SnPbGe2Si2 (space group Cm) by LDA -> volume 26 A^3/atom
ordered Cd<sub>0.5</sub>Hg<sub>0.5</sub>S (space group R3m), (11-20) facet, slab thickness = 10.5 Å by PBEsol (remark: doubtful: it includes the strain energy of another functional's geometry) -> specific surface energy 0.3 J/m2
Fe<sub>2</sub>Co<sub>2</sub>PtNi (space group P4/mmm), (110) facet, slab thickness = 6.1 Å by PBEsol (remark: doubtful) -> near-E<sub>F</sub> spin polarization -66.87 %
LiNiGa<sub>2</sub> (space group Fm-3m) by PBEsol -> DOS near E<sub>F</sub> (about ±0.4 eV) 0.253 states/eV per atom
Cd3ZnS4 (space group Cm) by Stillinger-Weber (force field) -> volume 24 A^3/atom
Li<sub>4</sub>CaMgSi<sub>2</sub> (space group R3m), (11-20) facet, slab thickness = 6.7 Å by PBE -> EA 3.3 eV
monoclinic Pt3TeSSe4 (space group Cm) by PBEsol -> unit-cell parameter a 11.85 Å, length of lattice vector b 3.780 Å, c lattice constant 8.193 Å, density ρ 9.624 g/cc, average nearest-neighbor distance ⟨d<sub>NN</sub>⟩ 2.492 Å, lattice angle β of the conventional cell 93.70 deg
SiGe (space group Pmma) by PBE (remark: doubtful: it includes the strain energy of another functional's geometry) -> formation energy from the elements 0.0 eV atom⁻¹
ramsdellite MnO2 (space group Pnma), (100) surface, 13.6 Å film by r2SCAN (remark: not the ground state) -> total magnetic moment per atom 1.0 μB per atom
cubic BP by PBEsol+D3 -> volume 12 A^3/atom; vs measured: volume 11.68 Å³/atom (diffraction)
tetragonal rutile SnO<sub>2</sub>, (100) facet, slab thickness = 7.2 Å by HSE06@PBE -> calculated lowest direct band-gap energy E<sub>dir</sub> 3.156 eV; vs measured: SnO2 (P42/mnm): band gap 3.6 eV (n-type)
ordered Si<sub>1.5</sub>Ge<sub>0.5</sub>C (space group C2), (100) facet, slab thickness = 14.9 Å by PBEsol -> calculated lowest direct band-gap energy E<sub>dir</sub> 0.194 eV
YSb (space group F-43m), Zr at the Y position, 1 in every 16 substituted by PBEsol (remark: doubtful) -> total magnetic moment per cell 0.485 μ_B, largest local magnetic moment (spin contribution) 0.047 μ_B
LiP<sub>5</sub> (space group Pna2<sub>1</sub>), Si at the P position (site 5 of 5), 1 in every 20 substituted by HSE06 -> total magnetic moment per cell 1 μ_B, largest local magnetic moment (spin contribution) 0.227 μ_B
MgTiAgTl, slab cut parallel to the (110) plane, thickness ≈ 10 Å, In substituted for the outermost Tl by PBE -> near-E<sub>F</sub> spin polarization 23.86 %, largest local magnetic moment (spin contribution) 0.844 μ_B
frohbergite (FeTe<sub>2</sub>) by PBE -> unit-cell parameter a 5.259 Å, length of lattice vector b 6.257 Å, c lattice constant 3.894 Å; vs measured: a = 5.29, b = 6.27, c = 3.86 Å (on the paper's own axes)
Sr (space group Im-3m), (110) facet, slab thickness = 13.2 Å by SevenNet-l3i5 (machine-learned potential) -> specific surface energy 0.1 J/m2
WZ GaAs, (10-10) facet, slab thickness = 10.5 Å by PBE -> specific surface energy 0.5 J/m2; vs measured: GaAs (F-43m): surface energy 0.76 J/m² ((110) face, fracture surface energy)
Hf<sub>2</sub>CN (space group R-3m), neutral Hf vacancy, 28-site supercell, all Δμ = 0 relative to the elemental phases by PBEsol -> energy of formation 5.6 eV
BiSb<sub>3</sub>Se<sub>2</sub>Te<sub>4</sub> (space group Cm) by MACE-MPA-0 (machine-learned potential) -> formation energy from the elements -0.2 eV atom⁻¹
ordered Si<sub>0.125</sub>Ge<sub>0.875</sub> (space group R3) by GFN1-xTB (tight binding) -> DOS near E<sub>F</sub> (about ±0.4 eV) 0.197 states/eV per atom, mixing enthalpy (reference states: Si and Ge, both in space group Ia-3) -23.23 meV/atom
TiTaSi<sub>4</sub> (space group F222), neutral Si vacancy (14-fold site), supercell size: 36 atoms by r2SCAN -> DOS near E<sub>F</sub> (about ±0.4 eV) 0.317 states/eV per atom
InSc2N3 (space group P3m1), (11-20) surface, 3.4 Å film by LDA -> average nearest-neighbor distance ⟨d<sub>NN</sub>⟩ 1.981 Å, film thickness t from the outermost nuclear positions 1.847 Å, minimum atomic pair distance r<sub>min</sub> 1.968 Å
ordered Si<sub>0.5</sub>Sn<sub>0.5</sub> (space group Pmm2), (100) facet, slab thickness 10.7 Å, H-passivated by r2SCAN -> EA 3.6 eV
Rb<sub>2</sub>SbCl<sub>6</sub> (space group Fm-3m), (111) facet, slab thickness = 17.5 Å by PBEsol -> DOS near E<sub>F</sub> (about ±0.2 eV) 0.374 states/eV per atom
ordered LiTa<sub>0.5</sub>Nb<sub>0.5</sub>O<sub>3</sub> (space group R3) by PW91 -> volume 11 A^3/atom
eta-AuSn<sub>4</sub> (space group Ccce), (110) facet, slab thickness = 8.7 Å by PBEsol (remark: doubtful: it includes the strain energy of another functional's geometry) -> specific surface energy 0.5 J/m2
Bi3Se4 (space group R-3m), P substituting for Se (6-fold site), 6.25% P by PBE+D3(BJ) -> unit-cell parameter a 4.268 Å, c lattice constant 37.40 Å, average distance from the dopant site to its 6 nearest neighbors 2.950 Å, relative variation of the volume per atom -0.806 %
ordered Ba<sub>0.5</sub>Sr<sub>0.5</sub>HfO<sub>3</sub> (space group Cmmm), N at the O position (site 2 of 3), doped with 16.7% nitrogen by PBEsol -> unit-cell parameter a 8.199 Å, length of lattice vector b 8.402 Å, c lattice constant 4.145 Å, relative variation of the volume per atom 1.982 %
TiRu<sub>2</sub>Cu (space group P4/mmm), (110) facet, slab thickness = 8.7 Å by PBE (remark: doubtful: it includes the strain energy of another functional's geometry) -> specific surface energy 2.0 J/m2
TiNiSi (space group F-43m) by PBEsol -> electron band mass 0.85 m_e
K8Sn3SiO12 (space group Pm) by r2SCAN -> volume 17 A^3/atom